With SevenNet-0 (machine-learned potential), we obtain for Fe3Co4PtNi4 (Pmm2) a ΔE_f of -0.05 eV per atom.

Calculations on ordered In0.5Ga0.5P (Pmc2_1) (Pm atomic arrangement with 67% mixed pairs) with r²SCAN yield a calculated band gap of 1.27 eV. As measured, In0.5Ga0.5P (alloy, F-43m) has a band gap of 1.85 eV (direct).

With PBE0, we obtain for 3C-silicon carbide (F-43m) (under biaxial strain of +1% in the (001) plane) a calculated band gap of 2.80 eV. When unstrained SiC (β, sphalerite, F-43m) is measured, the band gap is 2.3 eV (298 K).

Calculations on wurtzite gallium(III) arsenide (under biaxial strain of -2% in the (10-10) plane) with MACE-MPA-0 (machine-learned potential) (remark: without LO-TO splitting) yield a highest-frequency Γ mode without LO–TO splitting of 252 cm⁻¹. In experiments on GaAs (P63mc), the highest zone-centre phonon is 267 cm⁻¹ (nanostructure, Raman scattering at room temperature).

With SevenNet-l3i5 (machine-learned potential), we obtain for ScBiAl2O6 (R3) (under biaxial strain of +2% in the (0001) plane) a total energy per atom referenced to zero strain of 10.46 meV/atom and an average in-plane stress (tensile positive) of 7.666 GPa.

Calculations on cotunnite-type CaH2 (Pnma) with PW91 yield a calculated band gap of 3.04 eV.

With r²SCAN, we obtain for Ni3CdN (Pm-3m) an electronic DOS in a window of about ±0.2 eV centered on the Fermi energy of 0.589 states/eV per atom.

Calculations on HfZrSi2O8 (I-4m2) (+1.6% biaxial strain in the (001) plane) with GGA-PBE yield a calculated band gap of 4.54 eV.

Calculations on InGaN2 (P3m1) (P3m1 order with 25% unlike pairs) with HSE06@PBE yield a calculated band gap of 1.35 eV. When In0.5Ga0.5N (alloy, wurtzite, P63mc) is measured, the band gap is 1.75 eV (film, 295 K, optical absorption).

With MEAM (force field), we obtain for MnFe3 (Pm-3m) (+1.5% biaxial strain parallel to (001), zero out-of-plane strain) (remark: without LO-TO splitting) a highest-frequency Γ mode without LO–TO splitting of 202 cm⁻¹.

Calculations on W7Cr (C2/m) with GGA-PBE yield a ΔE_f of 0.04 eV per atom.

Calculations on K2TaNbO6 (P4/mmm) with SCAN yield a calculated band gap of 1.95 eV. Measurements on KTa0.5Nb0.5O3 (alloy) find a band gap of 3.6 eV.

With AM05, we obtain for VSnO4 (Cmmm) (at 3 gigapascals) an electronic DOS in a window of about ±0.2 eV centered on the Fermi energy of 0.372 states/eV per atom, a spin polarization near the Fermi level of 99.84 % and a largest on-site spin moment of 0.979 μB.

With PBE+U, we obtain for Li3NiIrO5 (P-1) a magnetic moment of 0.00 Bohr magnetons per atom.

With LDA, we obtain for omeiite (OsAs2) (Pnnm) (under biaxial strain of +0.5% in the (010) plane) a volume of 17.0 Å^3/atom. Measurements on unstrained OsAs2 (Pnnm) find a volume of 16.82 Å³/atom (diffraction).

Calculations on MgSiN2 (magnesium silicon nitride) (R3m) with GGA-PBE (remark: doubtful) yield a reciprocal of the direction-averaged inverse hole effective mass of 0.875 m₀.